Simulation summary

NiO in R-3m, rhombohedral, scandium replacing nickel (ScNi), 1-in-14 replacement by HSE06 (remark: doubtful: the moment doesn't fit the electron count, so bands are partly filled on this k-mesh) -> computed maximum bandgap in the neighbourhood of the Fermi energy 4.420 eV, computed E_gap (HOMO-LUMO) 0.000 eV, M_tot per cell 2.25 μ_B, largest on-site spin moment 1.655 μ_B [experimental value: undoped NiO (R-3m): band gap = 4.0 eV (powder, O K-edge x-ray emission and absorption)]
CdS in Pmmn, orthorhombic by PBEsol -> computed maximum bandgap in the neighbourhood of the Fermi energy 1.119 eV, computed E_gap (HOMO-LUMO) 1.119 eV [experimental value: CdS (P63mc): band gap = 2.4 eV (295 K)]
SrAl₆HfO₁₂ in C2, monoclinic by RS-DDH -> computed maximum bandgap in the neighbourhood of the Fermi energy 6.630 eV, computed E_gap (HOMO-LUMO) 6.630 eV
Ni₂ZrSnO₆ in R3, rhombohedral by HSE06 (remark: not the ground state) -> computed maximum bandgap in the neighbourhood of the Fermi energy 4.398 eV, computed E_gap (HOMO-LUMO) 4.398 eV, largest on-site spin moment 1.722 μ_B
MgZn₃S₃Te in Pm, monoclinic by WC -> computed maximum bandgap in the neighbourhood of the Fermi energy 1.087 eV, computed E_gap (HOMO-LUMO) 1.087 eV
Na2YInI6 in R3 by HSE06 -> computed maximum bandgap in the neighbourhood of the Fermi energy 3.406 eV, computed E_gap (HOMO-LUMO) 3.406 eV
RuAl2 in Fddd, Tl substituting for Al, 6.25% Tl by HSE06 -> computed maximum bandgap in the neighbourhood of the Fermi energy 0.557 eV, computed E_gap (HOMO-LUMO) 0.557 eV [experimental value: undoped RuAl2 (Fddd): band gap = 0.3 eV (polycrystal, 95% dense, Arrhenius fit of resistivity above 500 K)]
KScTl2I6 in R3, Cl substituting for I (site 1 of 2), 1 in 18 by HSE06 -> computed maximum bandgap in the neighbourhood of the Fermi energy 3.401 eV, computed E_gap (HOMO-LUMO) 3.401 eV
orthorhombic SiS₂, iron replacing silicon (FeSi), 1-in-16 replacement by DSH (remark: doubtful) -> computed maximum bandgap in the neighbourhood of the Fermi energy 3.053 eV
CdAl₄As₄Se in R3m, rhombohedral by TASK -> computed maximum bandgap in the neighbourhood of the Fermi energy 2.608 eV, computed E_gap (HOMO-LUMO) 2.608 eV
YIn6GaN8 in P-42m by B1WC -> computed maximum bandgap in the neighbourhood of the Fermi energy 1.347 eV, computed E_gap (HOMO-LUMO) 1.347 eV
ordered inverse spinel Zn₂TiO₄, hafnium replacing titanium (HfTi), 1-in-4 replacement by DSH -> computed maximum bandgap in the neighbourhood of the Fermi energy 5.577 eV, computed E_gap (HOMO-LUMO) 5.577 eV [experimental value: undoped Zn2TiO4 (cubic inverse spinel, Fd-3m): optical gap = 3.56 eV (direct Tauc plot, phase assigned within multiphase powder, diffuse reflectance Tauc plot)]
Au₃NbTe₄ in P-43m, cubic, arsenic replacing tellurium (AsTe), 1-in-16 replacement by r²SCAN-L -> computed maximum bandgap in the neighbourhood of the Fermi energy 0.970 eV, computed E_gap (HOMO-LUMO) 0.000 eV
BaSc2ZrO6 in Pmn21 by r2SCAN -> computed maximum bandgap in the neighbourhood of the Fermi energy 4.456 eV, computed E_gap (HOMO-LUMO) 4.456 eV
SrBi₂O₆ in P6₃/mcm, hexagonal by sX-LDA -> computed maximum bandgap in the neighbourhood of the Fermi energy 2.401 eV, computed E_gap (HOMO-LUMO) 2.401 eV [experimental value: SrBi2O6 (P-31m): optical gap = 2.0 eV (diffuse reflectance)]
BaMg₂FeH₈ in P-3m1, trigonal, gallium replacing magnesium (GaMg), 1-in-6 replacement by HSE06 -> computed maximum bandgap in the neighbourhood of the Fermi energy 3.144 eV, computed E_gap (HOMO-LUMO) 0.000 eV